HfZrTiTe6 (R3)
functional: LDA
remark: doubtful: it includes the strain energy of another functional's geometry
formation energy: -0.80 eV atom⁻¹

SnHf3O8 (tin hafnium oxide) (#12)
functional: PBE
Hf-site bond length averaged over the 6 nearest neighbours: 2.096 Å

CdTe (cadmium telluride), (001)-plane biaxial strain: -1.5%
functional: PBEsol+D3
theoretical smallest direct gap: 0.746 eV
experiment: unstrained CdTe (F-43m): band gap = 1.44 eV

MnFe2Co2 (Fmmm), +0.75% biaxial strain in the (001) plane
functional: PBEsol
cell length a: 2.778 Å
b lattice parameter: 4.008 Å
c lattice constant: 19.69 Å
density: 8.620 g/cm3
average nearest-neighbor distance: 2.407 Å
d_min(Fe–first shell): 2.406 Å

Al4ZrC4 (aluminum zirconium carbide) (#164), -3% [1-100] uniaxial strain
functional: PBE
electronic density of states near the Fermi level (within about 0.4 eV): 0.117 states/eV per atom
strain energy per atom: 10.46 meV atom⁻¹
σ (uniaxial, tension positive): -9.301 GPa

Cu-Sn compound CuSn3 (#12)
functional: PBE
theoretical energy band gap: 0.00 eV

fergusonite YNbO4 (C2/c)
functional: PBEsol
volume: 12.1 Å³/atom
experiment: volume = 12.22 Å³/atom (diffraction)

In5BN6 (P31m)
functional: r²SCAN
density: 6.881 g/cm3
average nearest-neighbor distance: 1.912 Å
cell length a: 5.861 Å
c lattice constant: 5.426 Å
B-site bond length averaged over the 4 nearest neighbours: 1.635 Å

TiSi6C7 (#160)
functional: rSCAN
theoretical energy band gap: 1.11 eV

InAlS3 (indium aluminum sulfide) (#148)
functional: PET-OMAD-S (machine-learned potential)
volume: 19.4 Å³/atom

SrMnS3 (strontium manganese sulfide) (#186)
functional: MACE-MPA-0 (machine-learned potential)
lowest zone-centre optic mode frequency (negative when imaginary): 13.32 cm⁻¹

Au (gold), (001)-plane biaxial strain: +1.6%
functional: EAM (force field)
volume: 16.9 Å³/atom
experiment: unstrained Au (Fm-3m): volume = 16.88 Å³/atom (293 K, diffraction)